{"compound": "Be2Zn3S4Se", "space_group": "R3m", "method": "HSEsol", "calculated Eg^dir [eV]": 3.187}
{"compound": "CoRh2O4", "space_group": "Fd-3m", "system": "+2% biaxial strain in the (001) plane", "method": "DFT (PBEsol)", "calculated Eg^dir [eV]": 0.257}
{"compound": "PTO", "space_group": "#221", "system": "constrained to the PbHfO3 lattice", "method": "GW (G0W0@PBEsol)", "calculated Eg^dir [eV]": 2.812}
{"compound": "GaBN2", "space_group": "P-62m", "method": "rev-vdW-DF2", "calculated Eg^dir [eV]": 2.394}
{"compound": "ordered In0.5GaAl0.5O3", "space_group": "#146", "system": "biaxially strained by +3% in the (0001) plane, cell otherwise fixed", "method": "HSE06@PBE", "calculated Eg^dir [eV]": 3.498}
{"compound": "molybdenum dibromide dioxide", "system": "freestanding sheet, biaxially strained in plane by +0.5%", "method": "HSE06@PBE", "calculated Eg^dir [eV]": 2.805}
{"compound": "NaGe2N3", "space_group": "#36", "method": "HSE06@PBE", "calculated Eg^dir [eV]": 3.726}
{"compound": "zinc metasilicate", "space_group": "#12", "method": "PBE+D3", "calculated Eg^dir [eV]": 3.088}
{"compound": "ordered Hf0.5Zr0.5O2", "space_group": "#14", "method": "DFT (PBEsol)", "calculated Eg^dir [eV]": 3.675}
{"compound": "Zr7P4O8", "space_group": "#2", "method": "HSE06@PBE", "calculated Eg^dir [eV]": 1.640}
{"compound": "AlGa5N6", "space_group": "#146", "system": "uniaxial [0001] strain of +1%, laterally clamped", "method": "PBEsol+D3(BJ)", "calculated Eg^dir [eV]": 2.218}
{"compound": "polar orthorhombic hafnia", "space_group": "#29", "lab value": "HfO2 (monoclinic, P21/c): smallest direct gap 5.61 eV (powder, 300 K, diffuse reflectance)", "method": "PW91", "calculated Eg^dir [eV]": 4.536}